GeSnSe4, sheet, +3.2% biaxial strain in its plane
functional: DFT (LDA)
harmonic average of the effective mass of holes over crystal directions: 0.432 m_0

antifluorite Na2S (space group Fm-3m)
functional: DFT-PBE
lowest q = 0 optical phonon frequency ν_opt (minus sign if imaginary): 181.1 cm^-1
average ε_∞: 3.485
n_avg (long-wavelength limit, mean over directions): 1.867
birefringence (n_e − n_o): 0.000

ZnSnN2 (space group P-6m2)
functional: PBE+D3(BJ)
D_calc: 5.928 g/cm³
mean nearest-neighbour (NN) spacing: 1.994 angstrom
unit-cell parameter a: 3.453 angstrom
lattice parameter c: 5.753 angstrom
mean Sn-site bond distance (CN = 3): 1.994 angstrom

PtCu3 (space group R-3m)
functional: DFT (LDA)
volume: 12.1 Å3/atom

CuFe (space group #141)
functional: MACE-MPA-0 (machine-learned potential)
ΔE_f: 0.16 eV/atom
experimental value: CuFe (alloy, Fm-3m): formation enthalpy 25.99 kJ/mol, or 0.1347 eV/atom (DSC heat of decomposition into Fe and Cu)

PbAu₂ (space group #227), -1% biaxial strain in the (001) plane
functional: DFT-r2SCAN
volume: 21.5 Å3/atom
experimental value: unstrained PbAu2 (Fd-3m): volume 20.75 Å³/atom (diffraction)

W₃S₄Se₂, 2D slab, +4.5% biaxial strain in its plane
functional: DFT-PBEsol
remark: doubtful
E_vac − E_CBM: 4.19 eV

NiPdGe₂ (space group #11), +3% biaxial strain in the (001) plane, other dimensions held
functional: DFT-PBEsol
mean nearest-neighbour (NN) spacing: 2.423 angstrom
minimum first-shell coordination distance d_min of Ni: 2.360 angstrom
distance from Ni to its farthest first-shell neighbor: 2.966 angstrom

GaScYN₃ (space group #156)
functional: MACE-MPA-0 (machine-learned potential)
C44: 74.55 GPa
Poisson's ratio (Voigt–Reuss–Hill average): 0.303
polycrystalline P-wave velocity: 6.930 km/s
polycrystalline transverse sound velocity: 3.684 km/s
θ_D from the mean sound velocity: 536.9 K

PtPbCSn (space group #156)
functional: MACE-MPA-0 (machine-learned potential)
ΔE_f: 0.49 eV/atom

Ge₆SiO₈ (space group #186)
functional: DFT-r2SCAN
remark: doubtful
effective mass of electrons: 0.59 m_0

ordered Ge₀.₁₂₅Si₀.₈₇₅C (space group #160)
functional: DFT-PBE
harmonic average of the effective mass of holes over crystal directions: 0.617 m_0